DFT results

Formula & Space group & Case & Functional & Remark & Result & experimental value \\
\hline
Ta₂Co & I4/mcm, tetragonal & - & r²SCAN & - & cell length a 6.080 angstrom; unit-cell edge length c 4.965 angstrom; crystallographic density Dx 15.23 g cm⁻³; average nearest-neighbor distance ⟨dNN⟩ 2.559 angstrom; shortest bond length from Co to its first coordination sphere 2.483 angstrom; maximum distance from Co to its first-shell neighbors 2.596 angstrom & a = 6.116, c = 4.969 Å (diffraction) \\
Ga₂Te₄S & C2/m, monoclinic & - & SevenNet-0+D3(BJ) (machine-learned potential) & - & atomic volume 29.3 Å3/atom & - \\
TePI & P3m1 & - & HSE06+D3(BJ) & - & calculated band-gap energy 1.20 eV & - \\
SrPdP & P6₃/mmc, hexagonal & - & PBEsol & - & B0 83 GPa & - \\
CuPtSn₈ & C222, orthorhombic & - & r²SCAN & - & density of states N(E) averaged over approximately EF ± 0.2 eV 0.386 states/eV per atom & - \\
Au4SnSiS6 & Cm & - & r²SCAN & - & conduction-band effective mass 0.74 m_e & - \\
RuAu & P4/nmm, tetragonal & - & OFR2 & - & density of states N(E) averaged over approximately EF ± 0.2 eV 0.818 states/eV per atom; average electron speed at the Fermi level 4.125 10⁵ m/s & - \\
Mg₃Pd₂In & P4/mmm, tetragonal & - & PBEsol & - & resistivity–mean free path product in the basal plane 10.47 10⁻¹⁶ Ω m²; ρλ product along [001] 11.50 10⁻¹⁶ Ω m²; νH 0.400; polycrystalline longitudinal sound velocity 3.665 km/s; transverse elastic wave velocity in the polycrystal 1.498 km/s; ΘD (elastic) 193.8 K & - \\
M-YTaO4 & C2/c & +1% uniaxial strain along [100] & PET-OMAD-S (machine-learned potential) & - & E(ε) − E(0) 0.731 meV atom⁻¹; uniaxial tensile stress (negative in compression) 1.907 GPa & - \\
Hf3Ga5 & Pmmm & - & PBEsol & - & B0 116 GPa & - \\
ScAg₂Zn & Fm-3m, cubic & - & PBEsol & - & E_f -0.26 eV per atom & - \\
Ga₄PAs₃ & P-4m2, tetragonal & on the lattice of In4PAs3 & rSCAN & - & calculated band-gap energy 0.00 eV & Ga4PAs3 (alloy, F-43m): band gap 1.72 eV (film, photoluminescence) \\
LaYW2N6 & Amm2 & - & HLE16 & doubtful & direction-averaged optical dielectric constant 8.441; isotropically averaged refractive index n(λ → ∞) 2.905 & - \\
NbVAu₂ & P4/mmm, tetragonal & - & PET-OMat-S (machine-learned potential) & - & highest zone-center phonon frequency of the computed cell 192.9 cm⁻¹; ΔH_mix relative to NbAu (P4/mmm) and VAu (P4/mmm) 17.02 meV atom⁻¹ & - \\
ZrHfNiSi₃ & Amm2, orthorhombic & - & MS-B86bl & - & atomic volume 16.1 Å3/atom & - \\
Rh₃Hg₂Sb & P-3m1, trigonal & - & SevenNet-l3i5 (machine-learned potential) & doubtful: the cell is unstable against strain in DFT & C44 13.30 GPa; νH 0.453; polycrystalline longitudinal sound velocity 3.783 km/s; transverse elastic wave velocity in the polycrystal 1.107 km/s; ΘD (elastic) 145.0 K & - \\
LaAgAs & P6₃/mmc, hexagonal & - & optPBE-vdW & - & atomic volume 24.3 Å3/atom & - \\
K₄CdAs₂ & R-3m, rhombohedral & at 4 GPa & PBEsol & - & atomic volume 31.4 Å3/atom & K4CdAs2 (R-3m) at ambient pressure: volume 38.42 Å³/atom (diffraction) \\
CdPO₂Cl & P2₁/m, monoclinic & - & OFR2 & - & conduction-band effective mass 1.18 m_e & - \\
In₄S₅Te & C2/m, monoclinic & - & r²SCAN+rVV10 & - & E_f -0.60 eV per atom & - \\
ScHfMo₄ & F-43m, cubic & at 2.5 GPa & HSE06 & - & wavenumber of the lowest-lying optical phonon at the Brillouin zone centre (negative if imaginary) 145.8 cm⁻¹ & - \\
Ti2Ru3Al & P4/mmm & +1.2% biaxial strain in the (001) plane & SevenNet-l3i5 (machine-learned potential) & - & wavenumber of the lowest-lying optical phonon at the Brillouin zone centre (negative if imaginary) 99.46 cm⁻¹ & - \\
GeSiC₂ & P-4m2, tetragonal & +3% biaxial strain in the (001) plane & r²SCAN & - & atomic volume 11.5 Å3/atom & - \\
La₃As₂S & Immm, orthorhombic & - & SevenNet-0 (machine-learned potential) & - & wavenumber of the lowest-lying optical phonon at the Brillouin zone centre (negative if imaginary) 66.44 cm⁻¹ & - \\
TiLiB & Cmcm, orthorhombic & - & HSE06 & without LO-TO splitting & highest Γ-point phonon frequency 916 cm⁻¹ & - \\
rutile SnO2 & P42/mnm & +3% shear strain between [001] and [110] & HSEsol & - & calculated band-gap energy 2.67 eV & SnO2 (P42/mnm): band gap 3.5 eV (n-type electrode) \\
AlFeO₃ & Amm2, orthorhombic & - & mBEEF & not the ground state & maximum local spin moment 4.094 Bohr magnetons & - \\
RbAg₂CuS₂ & I4/mmm, tetragonal & - & optB88-vdW & - & atomic volume 25.0 Å3/atom & - \\
InGa₂BN₄ & Pm, monoclinic & - & HISS & - & calculated band-gap energy 3.14 eV & - \\
CaLaNi & I4mm, tetragonal & - & HISS+SOC & - & density of states N(E) averaged over approximately EF ± 0.2 eV 0.764 states/eV per atom & - \\
Ge₂SiN₄ & Fd-3m, cubic & +3% biaxial strain in the (111) plane & PBEsol & without LO-TO splitting & highest Γ-point phonon frequency 798 cm⁻¹ & - \\
Zr₆ScGa₂N₃ & C2/m, monoclinic & - & MACE-MPA-0 (machine-learned potential) & - & atomic volume 16.8 Å3/atom & - \\